Formula  Space group  System  Functional  Computed band gap [eV]  experiment
WFe2Ni  P4/mmm  -  WC  0.00  -
ordered GeSe0.75S0.25  Pm  -  GW (G0W0@PBE)  1.39  GeSe0.75S0.25 (alloy, Pnma): band gap 1.27 eV (nanostructure, diffuse reflectance)
PPt3Sr  P4mm  -  HSE  0.00  PPt3Sr (P4/nmm): band gap 0 eV (a metal, no gap)
AgAl2Co2  C2/m  -  HSE  0.00  -
Ga2Ni2Sn  P-3m1  -  HSE  0.00  -
KNaZn2As2  P-3m1  -  DD-PBE0  0.80  -
1T-niobium diselenide  -  at 8 gigapascals  LDA+SOC  0.00  NbSe2 (P63/mmc) at ambient pressure: band gap 0 eV (a metal, no gap)
InLa2NSr  P4/mmm  -  r²SCAN  0.00  -
NaCdPSe4  I-4  on the lattice of NaCdPS4  HSE  2.81  -
As2Ga5N2Sb  R3m  -  HSE  0.00  -
Al3As2GaP2  Amm2  at 6 gigapascals  HSE  1.80  -
ordered Mg0.5Zn0.5O  Pmmn  under biaxial strain of +0.75% in the (100) plane  GGA-PBEsol  2.33  Mg0.5Zn0.5O (alloy, P63mc): band gap 4.5 eV (film)
RaS2Sr  R-3m  -  r²SCAN  2.74  -
AlTaO4 (aluminum tantalate)  Cmmm  lattice fixed to that of GaTaO4  HSE  3.47  -
Cu2MgS2SiTe2  C2  -  HSE  2.21  -
Al3IrRh2  P4/mmm  -  GGA-PBEsol  0.00  -